First-principles data

Experimentally, GeSe (Pnma) has a volume of 22.91 Å³/atom (diffraction).
Q: What does rev-vdW-DF2 give for alpha-GeSe in Pnma?
A: The V/N is 23.6 Å³ per atom.